DFT results

MgAgSn (space group F-43m) by TPSS → density of states within about 0.2 eV of the Fermi level 0.352 states/eV per atom, mean Fermi velocity 10.02 10⁵ m/s, shear modulus (Hill average) 21.46 GPa, Young's modulus (Hill average) 57.56 GPa, elastic constant C11 81.65 GPa, elastic constant C12 49.51 GPa
rutile-type osmium(IV) oxide, at 5 GPa by DFT (PBEsol) → resistivity times mean free path, ρλ (along c) 15.90 10⁻¹⁶ Ω m²
ScCu2Si2 (space group I4/mmm) by LAK → density of states within about 0.2 eV of the Fermi level 0.199 states/eV per atom
zinc monoselenide, -1% [111] uniaxial strain by Stillinger-Weber (force field) → volume 22.7 Å³ per atom [lab value: unstrained ZnSe (F-43m): volume = 22.55 Å³/atom (diffraction)]
AlBN2 (space group P-4m2), (110)-plane biaxial strain: -1% by optB88-vdW → hole mass (harmonic mean over directions) 0.731 m_e, energy relative to the unstrained cell 2.496 meV/atom, mean in-plane stress, positive in tension -4.792 GPa
germanium carbide (space group R-3m), +2.4% [0001] uniaxial strain by DFT (PBEsol) → volume 12.5 Å³ per atom
TaNbMo2 (space group Fm-3m) by DFT (PBEsol) → density 11.86 g/cm³, mean distance to the nearest neighbour 2.767 Å, lattice constant a 6.389 Å, mean distance from the Nb site to its 8 nearest neighbours 2.767 Å
rock salt calcium monosulfide, -2% [001] uniaxial strain by DFT (PBEsol) → volume 22.0 Å³ per atom [lab value: unstrained CaS (Fm-3m): volume = 23.03 Å³/atom (diffraction)]